Within PBEsol+DMFT, MgVO3 [Cmcm] (-1% uniaxial strain along [001]) is found to have a calculated band gap of 1.48 eV. Within HSE12s, diyttrium carbide electride [No. 166] (+1.6% biaxial strain in (0001), no Poisson relaxation) is found to have a calculated band gap of 0.00 eV. Experimentally, unstrained Y2C (R-3m) has a band gap of 0 eV (metallic, no gap). Within PBEsol+DMFT, molybdenum phosphide [No. 187] ([0001], [11-20] shear strain component = +4.5%) is found to have a calculated band gap of 0.00 eV. In the lab, unstrained MoP (P-6m2) shows a band gap of 0 eV (a metal, no gap). Sc2InAlN4 [No. 166] (under biaxial strain of +0.75% in the (0001) plane) was studied in DD-r2SCANH, where its calculated band gap equals 2.59 eV. Within rev-vdW-DF2, Cs2LiAuF6 [No. 139] ([110], [001] shear strain component = +6.75%) is found to have a calculated band gap of 1.82 eV. lithium hexafluorobismuthate [No. 149] was studied in vdW-DF3-opt1, where its calculated band gap equals 2.46 eV. magnesium oxide [No. 156] ([1-100], [11-20] shear strain component = +2.4%) was studied in DFT (r2SCAN), where its calculated band gap equals 4.28 eV. Measurements on unstrained MgO (rock-salt, Fm-3m) find a band gap of 7.8 eV (approximate). Within optPBE-vdW, Cu3Sc3SiSe8 [No. 81] is found to have a calculated band gap of 1.10 eV. AgLaPt [P4/nmm] was studied in HSEsol+SOC, where its calculated band gap equals 0.00 eV. stannous chloride [No. 11] was studied in DFT-LDA, where its calculated band gap equals 2.74 eV. As measured, SnCl2 (Pnma) has a band gap of 3.9 eV. Within sX-LDA, KBaOH [No. 129] is found to have a calculated band gap of 1.54 eV. Mg3NCl2I [No. 6] was studied in hybrid DFT (HSE06), where its calculated band gap equals 3.27 eV.